Computed values

We ran r2SCAN on Ba<sub>5</sub>Sb<sub>2</sub>OSe [P4/mmm] and found that its lowest optical phonon at the zone centre (negative if imaginary) is -63.47 cm⁻¹.
When Rh<sub>4</sub>As<sub>4</sub>Te<sub>3</sub>S [Cm] is calculated with PBEsol (remark: without LO-TO splitting), the top optical phonon is 305 cm-1.
When RhPd5 [P4/mmm] (-2% biaxial strain in the (100) plane) is calculated with PBEsol (remark: without LO-TO splitting), the top optical phonon is 244 cm-1.
When Ba5In [P4/mmm] (-1.2% biaxial strain in the (100) plane) is calculated with rev-vdW-DF2, the density of states within about 0.2 eV of the Fermi level is 1.486 states/eV per atom.
We ran HSE06 on Hf<sub>3</sub>NbRu<sub>2</sub>Zn<sub>2</sub> [I4mm] and found that its density of states within about 0.4 eV of the Fermi level is 0.460 states/eV per atom, its shear modulus (Hill average) is 70.02 GPa, its Young's modulus (Hill average) is 183.9 GPa, its highest zone-centre vibration of the computed cell is 222.4 cm⁻¹, its energy of mixing from Hf2RuZn and Nb2RuZn in the P4/mmm structure is 32.99 meV/atom and its Poisson's ratio (Hill average) is 0.313.
We ran PET-OMat-S (machine-learned potential) on CsNaAsH [P3m1] and found that its volume is 30.4 Å³/atom.
When Sr<sub>2</sub>ZnAgP<sub>2</sub> [P-6m2] is calculated with PET-OMat-S (machine-learned potential), the elastic constant C44 is 27.92 GPa, the Poisson's ratio (Hill average) is 0.290, the longitudinal speed of sound in a polycrystal is 4.257 km/s, the transverse speed of sound in a polycrystal is 2.314 km/s and the elastic Debye temperature is 268.5 K.
We ran PBEsol on Hf<sub>2</sub>Ti<sub>2</sub>CN [Cmmm] and found that its longitudinal speed of sound in a polycrystal is 6.145 km/s, its transverse speed of sound in a polycrystal is 3.539 km/s and its elastic Debye temperature is 485.9 K.
When unstrained CuO (monoclinic (tenorite), C2/c) is measured, the highest zone-centre phonon is 625 cm⁻¹ (powder, 300 K, Raman spectroscopy). We ran r2SCAN on zincblende cupric oxide (-2.4% uniaxial strain along [110]) (remark: without LO-TO splitting) and found that its top optical phonon is 327 cm-1.
When Ga<sub>3</sub>Al<sub>4</sub>P<sub>6</sub>As [R3m] is calculated with LDA, the mean electron mass is 0.35 m_e.
When TiMo<sub>5</sub>Sb<sub>2</sub> [P-4m2] (on the lattice of TiV5Sb2) is calculated with HSE06, the computed band gap is 0.00 eV.
When ScAlN<sub>2</sub> [P4/mmm] (+1.6% biaxial strain in the (001) plane, other dimensions held) is calculated with N12 (remark: without LO-TO splitting), the top optical phonon is 615 cm-1.